Calculated properties

Within HSE06, a (110)-oriented surface of zinc-blende ClCu (7.5 Å thin film) is found to have a computed lowest direct bandgap of 3.313 eV. As measured, bulk ClCu (F-43m) has a band gap of 3.4 eV (4 K). wurtzite TeZn (space group P6_3mc, no. 186) was studied in GLLB-SC, where its computed E_gap equals 1.84 eV. Measurements on TeZn (P63mc) find a band gap of 2.3 eV (nanostructure, micro-photoluminescence of single nanowires at room temperature). Pb4Pd (space group Ccce, no. 68) was studied in PET-MAD-S 1.6 (machine-learned potential), where its volume per atom equals 28.0 Å^3/atom. Within PBE+D3, a freestanding sheet of Cu2STe (space group P4mm, no. 99) (number of layers: 2) (remark: doubtful) is found to have a WF of 6.11 eV. A (10-10)-oriented surface of 1T-PtTe2 (3.5 Å thin film) was studied in WC, where its E_vac − E_VBM equals 4.86 eV. Within r²SCAN, a (001)-oriented surface of rock-salt AgCl (8.4 Å thin film) (remark: doubtful: it includes the strain energy of another functional's geometry) is found to have a surface energy per unit area of 0.25 J/m^2. Within r2SCAN+rVV10, substitutional germanium on the indium site (site 1 of 2) in γ-InSe (substituted fraction x = 1/14) is found to have a ΔE_sub of 1.84 eV. Substitutional nitrogen on the oxygen site (site 1 of 3) in CuO6Sn5 (space group P4mm, no. 99) (doped with 16.7% nitrogen) was studied in LDA, where its density of states N(E) averaged over approximately E_F ± 0.4 eV equals 0.199 states/eV per atom. The (110) surface of Ni2HgSi (space group P4/mmm) (16.1 Å film) was studied in GGA-PBE, where its density of states N(E) averaged over approximately E_F ± 0.2 eV equals 0.468 states/eV per atom. Within PBE+D3, AgCuILiS3Te (space group P1, no. 1) is found to have a harmonic mean of the directional hole effective masses of 0.658 m₀. Within r²SCAN, C16Hf9P2Si9 (space group Cm, no. 8) (two solute atoms near each other) is found to have a computed largest gap near E_F of 0.902 eV and a computed HOMO-LUMO gap of 0.000 eV. Within GGA-PBE, a (11-20)-oriented surface of MgSSeZn (space group P3m1, no. 156) (4.1 Å thin film) is found to have an average nearest-neighbor distance of 2.334 Å, a vertical distance between the film's topmost and bottommost nuclei of 2.418 Å and a shortest interatomic distance of 2.280 Å.